{"formula": "Ti2VC2", "sg": "R-3m", "xc": "MS1", "formation energy per atom [eV atom⁻¹]": -0.64}
{"formula": "ZnS (zinc sulfide)", "sg": "P6222", "xc": "rVV10", "maximum zone-centre phonon frequency ω_max of the modelled cell [1/cm]": 313.4}
{"formula": "VMo2AlC2", "sg": "P63/mmc", "case": "on the lattice of TiMo2AlC2", "xc": "HSE06", "N(E) within ~0.4 eV of E_F [states/eV per atom]": 0.482}
{"formula": "LiYTe2", "sg": "P4/mmm", "xc": "TPSS", "N(E) within ~0.2 eV of E_F [states/eV per atom]": 0.168, "mean Fermi speed [10⁵ m/s]": 2.704}
{"formula": "InAl2", "sg": "R-3m", "xc": "PBEsol", "remark": "without LO-TO splitting", "top zone-centre optical mode [1/cm]": 242}
{"formula": "Li3YSb2", "sg": "P-3m1", "xc": "MS2", "N(E) within ~0.2 eV of E_F [states/eV per atom]": 0.050}
{"formula": "PdAuIn", "sg": "Imma", "case": "on the lattice of NiAuIn", "xc": "r2SCAN", "remark": "without LO-TO splitting", "top zone-centre optical mode [1/cm]": 291}
{"formula": "CaSn2Se3", "sg": "P-3m1", "xc": "HSE06", "computed VBM–CBM gap [eV]": 0.70}
{"formula": "ScIn2GaO6", "sg": "P-6m2", "xc": "HSE06+BSE", "refractive index at 589 nm including excitonic effects": 2.119}
{"formula": "KVF2Cl2", "sg": "P4/mmm", "xc": "PBEsol", "formation energy per atom [eV atom⁻¹]": -2.23}
{"formula": "Zn3V2O8 (zinc orthovanadate)", "sg": "P-1", "xc": "PBEsol", "bulk modulus K [GPa]": 72, "lab value": "Zn3V2O8 (orthorhombic ambient phase, Cmce): bulk modulus 120 GPa (300 K, high-pressure synchrotron powder XRD)"}
{"formula": "Mg2CdSnTe4", "sg": "P2/m", "xc": "PBEsol", "formation energy per atom [eV atom⁻¹]": -0.53}
{"formula": "K3SbTe3", "sg": "R3m", "xc": "SevenNet-0 (machine-learned potential)", "cell volume per atom [Å³ per atom]": 42.1, "lab value": "K3SbTe3 (P213): volume 40.09 Å³/atom (diffraction)"}
{"formula": "ScBSe3", "sg": "R-3c", "xc": "LDA", "cell volume per atom [Å³ per atom]": 21.2}
{"formula": "Mg3HgTe4", "sg": "P-43m", "case": "at 2 GPa", "xc": "r2SCAN", "computed direct band gap [eV]": 1.632}
{"formula": "ordered Sc0.25In0.25Ga0.5N", "sg": "Cm", "xc": "PET-OMat-S (machine-learned potential)", "maximum zone-centre phonon frequency ω_max of the modelled cell [1/cm]": 618.3}
{"formula": "ZrMoZn6", "sg": "P4/mmm", "xc": "HSE06", "N(E) within ~0.2 eV of E_F [states/eV per atom]": 0.478}
{"formula": "Ir2PtNi", "sg": "I-4m2", "case": "+1.5% biaxial strain in the (001) plane", "xc": "HSEsol", "N(E) within ~0.2 eV of E_F [states/eV per atom]": 0.866, "mean Fermi speed [10⁵ m/s]": 4.450, "total energy per atom referenced to zero strain [meV atom⁻¹]": 9.907, "average in-plane normal stress (+ tensile, − compressive) [GPa]": 7.645}
{"formula": "NiAs-type magnesium oxide", "xc": "HSE06+BSE", "refractive index at 589 nm including excitonic effects": 1.804, "lab value": "MgO (Fm-3m): refractive index 1.73 (at 589 nm)"}
{"formula": "delafossite silver aluminate", "sg": "R-3m", "case": "-0.75% biaxial strain in the (10-10) plane", "xc": "HSE06", "computed VBM–CBM gap [eV]": 2.91, "lab value": "unstrained AgAlO2 (R-3m): optical gap 3.6 eV (powder, diffuse reflectance)"}
{"formula": "Tl4AgBr3I2", "sg": "C2/m", "xc": "HSE06", "computed direct band gap [eV]": 3.093}
{"formula": "CaSn2Te3", "sg": "Immm", "xc": "PET-OMat-S (machine-learned potential)", "remark": "without LO-TO splitting", "top zone-centre optical mode [1/cm]": 155}
{"formula": "SrInO6I", "sg": "P312", "xc": "r2SCAN", "computed VBM–CBM gap [eV]": 2.95}
{"formula": "Rb2CdGeS4", "sg": "I-4", "case": "on the lattice of K2CdGeS4", "xc": "HSE06", "computed direct band gap [eV]": 3.493}